Calculated properties

InGa5P3As3 (space group Pm, monoclinic), uniaxial strain ε = -4.5% along [100]
functional: DFT (PBEsol)
harmonic mean of the directional hole effective masses: 0.153 m0
total energy per atom referenced to zero strain: 16.49 meV atom⁻¹
σ_uniaxial (tensile > 0): -5.110 GPa

Hf3TiAl2C2 (space group P-6m2)
functional: r2SCAN+rVV10
average DOS within approximately ±0.4 eV of the Fermi level: 0.309 states/eV per atom

WNb3S8 (space group P-6m2, hexagonal), (0001)-plane biaxial strain: +2%, cell clamped out of plane
functional: PBE+D3(BJ)
remark: doubtful
average DOS within approximately ±0.4 eV of the Fermi level: 0.525 states/eV per atom

GeSi5 (space group P3m1, trigonal), biaxial ε_∥ = +2.25%, (0001) plane
functional: DFT (PBEsol)
total energy per atom referenced to zero strain: 12.94 meV atom⁻¹
average of the two in-plane principal stresses (tension taken as positive): 4.385 GPa

InBSb2 (space group P3m1, trigonal)
functional: DFT (PBEsol)
average volume per atom: 25.3 Å³ per atom

MgSn5O6 (space group Cm, monoclinic)
functional: MACE-MPA-0+D3(BJ) (machine-learned potential)
formation enthalpy: -1.64 eV/atom

CuZn3Sn2 (space group Pmm2, orthorhombic), biaxial ε_∥ = +1.5%, (100) plane
functional: DFT (LDA)
average DOS within approximately ±0.2 eV of the Fermi level: 0.293 states/eV per atom
average of the two in-plane principal stresses (tension taken as positive): 2.506 GPa

Hg2MgSTe2 (space group Imm2), +2% uniaxial strain along [100]
functional: DFT (PBEsol)
remark: without LO-TO splitting
highest Γ-point phonon frequency: 314 cm-1

Pt2Pd2GeSi3 (space group Pm, monoclinic), uniaxial strain ε = +3% along [001]
functional: LAK
average DOS within approximately ±0.4 eV of the Fermi level: 0.263 states/eV per atom

TlTe (space group I4/mcm, tetragonal), biaxial ε_∥ = -2%, (100) plane
functional: MACE-MPA-0 (machine-learned potential)
average volume per atom: 34.3 Å³ per atom
experiment: unstrained TlTe (I4/mcm): volume 32.37 Å³/atom (diffraction)

Ti2Ag (space group I4/mmm, tetragonal), P = 1.5 GPa
functional: SevenNet-l3i5 (machine-learned potential)
average volume per atom: 17.2 Å³ per atom

HgZnS2 (space group P3m1, trigonal)
functional: DFT (PBEsol)
harmonic mean of the directional hole effective masses: 0.172 m0
isotropic shear modulus μ (Hill approximation): 22.30 GPa
VRH-averaged elastic modulus E: 60.16 GPa
elastic constant C11: 90.60 GPa
elastic constant C12: 50.19 GPa

Fe3Pt2 (space group I4/mmm, tetragonal)
functional: DFT (PBEsol)
theoretical bandgap: 0.00 eV

SnGe3SSe3 (space group Pm, monoclinic), uniaxial strain ε = -1.5% along [001]
functional: DFT (LDA)
average volume per atom: 21.9 Å³ per atom

Pb3S2Se (space group P-3m1, trigonal), uniaxial strain ε = -0.75% along [11-20]
functional: MACE-MPA-0 (machine-learned potential)
average volume per atom: 28.2 Å³ per atom

Ge3Si7 (space group Imm2, orthorhombic), P = 4 GPa
functional: Tersoff (force field)
average volume per atom: 19.9 Å³ per atom